compound, symmetry, case, theory, remark, result, lab value
hexagonal ZrCo6Ge6, P6/mmm, -, r²SCAN+rVV10, -, density of states within about 0.4 eV of the Fermi level 0.583 states/eV per atom, -
hexagonal HfZr5N6, P-6m2, -, PBE, -, density of states within about 0.4 eV of the Fermi level 0.269 states/eV per atom, -
hP12-WB2, P63/mmc, -1.6% biaxial strain in the (10-10) plane, rev-vdW-DF2, -, density of states within about 0.4 eV of the Fermi level 0.260 states/eV per atom, -
hexagonal Zr6BSnSi, P-6, -, WC, -, density of states within about 0.4 eV of the Fermi level 0.741 states/eV per atom, -
orthorhombic CoWP, Pnma, -, r²SCAN, -, density of states within about 0.4 eV of the Fermi level 0.596 states/eV per atom, -
trigonal Fe6SnGe2Si3, P3m1, -, PBE, -, density of states within about 0.4 eV of the Fermi level 0.882 states/eV per atom; spin polarisation near the Fermi level -56.67 %; largest spin moment on one atom 1.251 μB, -
monoclinic HfTi5N6, P2/m, -, LDA, -, density of states within about 0.4 eV of the Fermi level 0.390 states/eV per atom, -
tetragonal Lu2PdGa8, P4/mmm, -, PW91, -, density of states within about 0.4 eV of the Fermi level 0.342 states/eV per atom, -
antiperovskite Fe3GaC, -, spin-restricted, r²SCAN, doubtful, density of states within about 0.4 eV of the Fermi level 1.020 states/eV per atom, -
C14 Laves phase TiFe2, -, -, PBEsol, -, density of states within about 0.4 eV of the Fermi level 1.303 states/eV per atom; spin polarisation near the Fermi level -9.97 %; largest spin moment on one atom 0.872 μB, "ordered moment = 1.4 μB (for Fe, the largest, on the 6h site, at 4 K)"
NbCo, Pm-3m, +1% uniaxial strain along [111], PBEsol, -, "density of states within about 0.4 eV of the Fermi level 1.145 states/eV per atom; largest spin moment on one atom 1.127 μB; energy relative to the unstrained cell 0.555 meV/atom; uniaxial stress, positive in tension 1.426 GPa", -
orthorhombic ordered HgTe0.75S0.25, Cmmm, -, WC, -, density of states within about 0.4 eV of the Fermi level 0.519 states/eV per atom, -